Formula, Space group, System, Method, Remark, Result, lab value
InGa5Te3Se3, -, "neutral Se-on-Te antisite (site 1 of 3) in a sheet, 36-atom cell", DFT (PBEsol), -, calculated widest band gap in the vicinity of the Fermi level 1.597 eV; calculated E_gap (HOMO-LUMO) 1.597 eV, -
potassium niobate, Pm, "La at the Nb position (LaNb), 1/6 substitution", sX-LDA, -, calculated widest band gap in the vicinity of the Fermi level 1.382 eV; calculated E_gap (HOMO-LUMO) 0.803 eV; net spin magnetic moment per cell 2 Bohr magnetons; largest atomic spin magnetic moment 0.808 Bohr magnetons, -
Si2CN4, Aea2, "Ni at the Si position (NiSi), 12.5% Ni doping", DFT-LDA, -, calculated widest band gap in the vicinity of the Fermi level 3.117 eV; calculated E_gap (HOMO-LUMO) 0.042 eV, -
NaPbIrH6, F-43m, "Ni at the Ir position (NiIr), 1/4 substitution", TASK, -, calculated widest band gap in the vicinity of the Fermi level 1.792 eV; calculated E_gap (HOMO-LUMO) 0.000 eV, -
Ag2ZnCl4, I-4, "Se at the Cl position (SeCl), 3.12% Se doping", DFT-LDA, -, calculated widest band gap in the vicinity of the Fermi level 1.417 eV; calculated E_gap (HOMO-LUMO) 0.350 eV, -
3R-copper indium oxide, -, -, AM05, -, calculated widest band gap in the vicinity of the Fermi level 0.338 eV; calculated E_gap (HOMO-LUMO) 0.338 eV, -
In3Ga2AlAs6, P1, "P substituting for As (site 1 of 3), 1 in 18", HSE06 hybrid DFT, -, calculated widest band gap in the vicinity of the Fermi level 0.955 eV; calculated E_gap (HOMO-LUMO) 0.955 eV, -
Sn2Pt2S7Te, Cm, -, HSE06 hybrid DFT, -, calculated widest band gap in the vicinity of the Fermi level 1.129 eV; calculated E_gap (HOMO-LUMO) 1.129 eV, -
Cs4RuO4, I4/m, -, HSE06 hybrid DFT, not the ground state, calculated widest band gap in the vicinity of the Fermi level 1.938 eV; calculated E_gap (HOMO-LUMO) 1.938 eV; largest atomic spin magnetic moment 1.185 Bohr magnetons, -
keatite (silica), -, "Pd at the Si position (PdSi) (site 1 of 2), 1/12 substitution", M08-SO, doubtful, calculated widest band gap in the vicinity of the Fermi level 5.458 eV, "undoped SiO2 (quartz, P3121): band gap = 9.0 eV (approximate)"
potassium trichloride, P-1, "Te at the Cl position (TeCl) (4-fold site), 1/24 substitution", HSE06 hybrid DFT, doubtful, calculated widest band gap in the vicinity of the Fermi level 1.556 eV, -
Tl6SI4, P4/mnc, -, DFT-LDA, -, calculated widest band gap in the vicinity of the Fermi level 1.560 eV; calculated E_gap (HOMO-LUMO) 1.560 eV, band gap = 2.04 eV (direct)
LiSnBr3, R3c, -, DD-PBE0, -, calculated widest band gap in the vicinity of the Fermi level 4.601 eV; calculated E_gap (HOMO-LUMO) 4.601 eV, -
rhombohedral BiAlO3, -, "Pt at the Bi position (PtBi), 1/8 substitution", HSE06 hybrid DFT, -, calculated widest band gap in the vicinity of the Fermi level 2.580 eV; calculated E_gap (HOMO-LUMO) 2.580 eV; net spin magnetic moment per cell 1 Bohr magnetons; largest atomic spin magnetic moment 0.502 Bohr magnetons, -
pseudolyonsite (copper(II) orthovanadate), -, "Ta at the vanadium position (Ta_V), 1/4 substitution", HSE06 hybrid DFT, not the ground state, calculated widest band gap in the vicinity of the Fermi level 2.756 eV; calculated E_gap (HOMO-LUMO) 2.756 eV; net spin magnetic moment per cell 6 Bohr magnetons; largest atomic spin magnetic moment 0.750 Bohr magnetons, "Cu3V2O8 (phase not stated): band gap = 2.0 eV (n-type, approximate)"
Ga12Al2CN13, C2, -, DFT (PBEsol), -, calculated widest band gap in the vicinity of the Fermi level 1.624 eV; calculated E_gap (HOMO-LUMO) 0.000 eV, -
La3TaO7, P-1, "Cl at the O position (ClO) (site 6 of 7), 1/28 substitution", DFT (PBEsol), -, calculated widest band gap in the vicinity of the Fermi level 3.333 eV; calculated E_gap (HOMO-LUMO) 0.067 eV, "undoped La3TaO7 (orthorhombic weberite, Cmcm): band gap = 4.6 eV"
SrAg2SnS3Se, P1, "neutral Ag vacancy (site 2 of 2), 32-atom cell", HSE06 hybrid DFT, -, calculated widest band gap in the vicinity of the Fermi level 1.141 eV; calculated E_gap (HOMO-LUMO) 0.000 eV, -
langasite-type Sr3Fe3Si2SbO14, -, -, sX-LDA, not the ground state, calculated widest band gap in the vicinity of the Fermi level 4.926 eV; calculated E_gap (HOMO-LUMO) 4.926 eV; largest atomic spin magnetic moment 4.491 Bohr magnetons, "ordered moment = 4.31 μB (for Fe, 1.8 K, neutron powder diffraction)"
monoclinic InVO4, C2/m, "Ag substituting for In (site 2 of 2), 1 in 4", optB88-vdW, -, calculated widest band gap in the vicinity of the Fermi level 2.328 eV; calculated E_gap (HOMO-LUMO) 0.179 eV, -
kesterite Cu2ZnGeS4, I-4, -, HSEsol, -, calculated widest band gap in the vicinity of the Fermi level 2.032 eV; calculated E_gap (HOMO-LUMO) 2.032 eV, "band gap = 2.11 eV (10 K, optical transmission)"
zircon-type ScVO4, I41/amd, -, rSCAN, -, calculated widest band gap in the vicinity of the Fermi level 3.040 eV; calculated E_gap (HOMO-LUMO) 3.040 eV, "optical gap = 3.49 eV (77 K, lowest band of the luminescence excitation spectrum)"
Ga2GeO5, Pnnm, "Cd at the Ga position (CdGa) (6-fold site), 1/8 substitution", HSE06 hybrid DFT, doubtful, calculated widest band gap in the vicinity of the Fermi level 3.414 eV; net spin magnetic moment per cell 0.000 Bohr magnetons; largest atomic spin magnetic moment 0.000 Bohr magnetons, -
wolframite-type scandium tantalate, -, "As at the Sc position (AsSc), 1/4 substitution", r2SCAN meta-GGA, -, calculated widest band gap in the vicinity of the Fermi level 3.156 eV; calculated E_gap (HOMO-LUMO) 3.156 eV, -
Sr3ZnPtO6, R-3c, -, HISS, -, calculated widest band gap in the vicinity of the Fermi level 5.348 eV; calculated E_gap (HOMO-LUMO) 5.348 eV, -
normal spinel magnesium aluminate, -, "Bi at the Mg position (BiMg), 1/8 substitution", r2SCAN meta-GGA, -, calculated widest band gap in the vicinity of the Fermi level 3.999 eV; calculated E_gap (HOMO-LUMO) 0.000 eV, -
alpha-uranium oxytetrafluoride, -, "Cl at the F position (ClF) (site 3 of 3), 1/24 substitution", HSE06 hybrid DFT, -, calculated widest band gap in the vicinity of the Fermi level 3.745 eV; calculated E_gap (HOMO-LUMO) 3.745 eV, -
NaAlAsO4F, C2/c, "neutral He interstitial (He_i), supercell of 32 atoms", HLE16, -, calculated widest band gap in the vicinity of the Fermi level 4.448 eV; calculated E_gap (HOMO-LUMO) 4.448 eV, -
M-type gadolinium tantalate, -, "Re at the Ta position (ReTa), 1/4 substitution", r2SCAN meta-GGA, -, calculated widest band gap in the vicinity of the Fermi level 1.942 eV; calculated E_gap (HOMO-LUMO) 1.167 eV, -
rock-salt SnSe, Fm-3m, -, vdW-DF2, -, calculated widest band gap in the vicinity of the Fermi level 0.295 eV; calculated E_gap (HOMO-LUMO) 0.295 eV, "SnSe (orthorhombic (GeS-type, Pnma)): band gap = 0.89 eV (single crystal, 300 K, optical absorption)"
Rb2Cu2STe, Amm2, -, RS-DDH, -, calculated widest band gap in the vicinity of the Fermi level 3.223 eV; calculated E_gap (HOMO-LUMO) 3.223 eV, -
BaCN2, R-3c, "Al substituting for C, 1 in 12", DD-PBE0, -, calculated widest band gap in the vicinity of the Fermi level 2.352 eV; net spin magnetic moment per cell 1 Bohr magnetons; largest atomic spin magnetic moment 0.393 Bohr magnetons, -